Simulation summary

At the r2SCAN level, MoSiC2 (P-4m2) (under 7.5 GPa pressure) shows an average volume per atom of 11 Å³ per atom.
According to r2SCAN, MgSc2N (P63/mmc) ((0001) biaxial strain, ε = -1.5%) has a near-Fermi-level density of states (DOS, window half-width ≈ 0.2 eV) of 0.945 states/eV per atom, a strain energy of 6.150 meV per atom and a mean in-plane normal stress in the tension-positive convention of -3.599 GPa.
According to MS-B86bl, Ba3ZnN2O (P4/mmm) has an average volume per atom of 22 Å³ per atom.
At the PBEsol level, YbFe2Ge2 (I4/mmm) (spins alternating (001) planes) shows a calculated band-gap energy of 0.0 eV. Measurements on YbFe2Ge2 (I4/mmm) find a band gap of 0 eV (a metal, no gap).
According to LDA, In3GaNAs3 (R3m) has a near-Fermi-level density of states (DOS, window half-width ≈ 0.2 eV) of 0.126 states/eV per atom.
According to r2SCAN+rVV10+SOC, SrCaPd2Al4Si2 (C2) has a near-Fermi-level density of states (DOS, window half-width ≈ 0.2 eV) of 0.268 states/eV per atom.
At the HSE06 level, La2YBiTe2 (Imm2) shows a formation enthalpy of -1.6 eV atom⁻¹.
According to PET-OMat-S (machine-learned potential), Na2BaSiSe4 (I-42m) has a lowest zone-center optical phonon frequency (negative if imaginary) of 57.84 cm^-1.
According to HSE06, Pb3STeSe (C2/m) (ε_biax = +2.4% in the (100) plane, all other strains zero) has a calculated direct band gap of 0.989 eV, a strain energy of 10.05 meV per atom and a mean in-plane normal stress in the tension-positive convention of 1.948 GPa.
According to r2SCAN, TiIr4Al3 (P4/mmm) has a near-Fermi-level density of states (DOS, window half-width ≈ 0.2 eV) of 0.195 states/eV per atom.
According to PBEsol, AgBi2Sb (Pmmm) has a near-Fermi-level density of states (DOS, window half-width ≈ 0.2 eV) of 0.451 states/eV per atom.
At the HSE06 level, Sr2SnO4 (P42/ncm) (+1% uniaxial strain along [001]) shows a calculated direct band gap of 4.568 eV, a median energy of optical transitions of 10.88 eV, a strain energy of 0.665 meV per atom and a uniaxial stress σ (positive in tension) of 1.526 GPa. In the lab, unstrained Sr2SnO4 (Cmce) shows an optical gap of 4.6 eV (roughly, at an unstated temperature, by optical absorption).